Formula; Symmetry; System; Functional; Remark; Vacuum work function [eV]; expt.
Ni; -; (111) slab, film thickness ~14 Å; DFT (LDA); -; 5.50; -
MoSi6W2 (001) surface; C222, orthorhombic; 13.2 Å slab; DFT-PBE; -; 4.23; -
GaSe (10-10) surface; P6_3/mmc, hexagonal; 16.3 Å slab; revPBE+D3(BJ); -; 4.73; GaSe (P-6m2): work function 5.2 eV (ultraviolet photoemission in ultrahigh vacuum)
NNbTa (11-20) surface; P3m1, trigonal; 4.7 Å slab; BLYP; -; 2.83; -
Ni2Si; Pnma; (100) surface, 4.9 Å film; DFT-PBE; -; 4.88; Ni2Si (Pnma): work function 4.79 eV (polycrystal)
WGeSi; I4mm; (110) surface, 6.9 Å film; DFT-PBEsol; -; 4.43; -
LiPt2Sn (10-10) surface; P6_3/mmc, hexagonal; 7.8 Å slab; r²SCAN+SOC; -; 4.47; -
NbSTe; -; nanosheet; DFT (LDA); doubtful; 5.16; -
Co2GaLiO4 (010) surface; C2/m, monoclinic; 5.7 Å slab; PBE+U; -; 4.49; -
C38-type AlGeMn (100) surface; -; 5.8 Å slab; DFT (LDA); -; 4.55; -
Ru (0001) surface; -; 12.9 Å slab; DFT (LDA); -; 5.13; work function 5.52 eV (single crystal, (0001) face, photoemission)
WMoC; P3m1; (11-20) surface, 4.5 Å film; vdW-DF; -; 3.88; -
PdPtGe2; Pmn21; (100) surface, 3.6 Å film; DFT-PBEsol; -; 4.92; -
NbRu2Ti (110) surface; P4/mmm, tetragonal; 6.5 Å slab; DFT-PBE; -; 4.50; -
PbPd2Y2 (100) surface; P4/mbm, tetragonal; 11.6 Å slab; DFT (r2SCAN); -; 3.04; -
HfSTe3W; -; neutral V_W defect in a sheet, supercell of 36 atoms; DFT-PBEsol; doubtful; 4.90; -
CoSn2 (101) surface; I4/mcm, tetragonal; 4.1 Å slab; DFT (LDA); -; 4.66; -
PdSi (001) surface; P2_13, cubic; 7.3 Å slab; optB88-vdW; -; 4.72; -
MoS2; -; Cl_S defect in a sheet, x_Cl = 4.17%; DFT-PBEsol; doubtful; 4.13; -
CuTi; -; (100) slab, ca. 8 Å thick, outermost copper exchanged for aluminum; vdW-DF-cx; -; 3.47; -
ordered Ga0.5Al0.5Sb (010) surface; Cm, monoclinic; 11.2 Å slab; PW91; -; 4.34; -
Al2PtRh (110) surface; P4/mmm, tetragonal; 6.6 Å slab; DFT (r2SCAN); -; 4.92; -
PdPtSi2 (100) surface; Pmn2_1, orthorhombic; 3.6 Å slab; DFT-PBEsol; -; 4.91; -
TiP-type AsHf (11-20) surface; P6_3/mmc, hexagonal; 5.6 Å slab; DFT (r2SCAN); -; 4.05; -